Sr2In (I4/mmm) by optB88-vdW → V/N 40 Å³/atom
Nb2WCN2 (Amm2) by HSE12+SOC → V/N 11 Å³/atom
strontium dioxide (C2/c) by PET-OMAD-S+D3(BJ) (machine-learned potential) → V/N 14 Å³/atom; vs measured: SrO2 (I4/mmm): volume = 13.76 Å³/atom (diffraction)
Hf2TaNbC4 (Cmmm) by PET-OMat-S (machine-learned potential) → V/N 12 Å³/atom
scrutinyite (plumbic oxide), -1% uniaxial strain along [100] by r²SCAN → V/N 14 Å³/atom; vs measured: unstrained PbO2 (Pbcn): volume = 13.49 Å³/atom (diffraction)
WPtCu (P4/nmm), -2% biaxial strain in the (110) plane by MACE-MPA-0 (machine-learned potential) → V/N 14 Å³/atom
Li2PbGeSe3S (Cm) by r²SCAN → V/N 24 Å³/atom
Tl3SbS3 (Cm) by PBEsol → V/N 32 Å³/atom
Mg3Hf2TiIr3Ga3 (Imm2) by MACE-MPA-0+D3(BJ) (machine-learned potential) → V/N 16 Å³/atom
Ba4Pd2CuAuP4 (Imm2) by r²SCAN → V/N 24 Å³/atom
Ga2AlP3 (I-4m2), -0.75% biaxial strain in the (001) plane by GFN1-xTB (tight binding) → V/N 22 Å³/atom
IrCu3 (P-6m2) by MACE-MPA-0 (machine-learned potential) → V/N 13 Å³/atom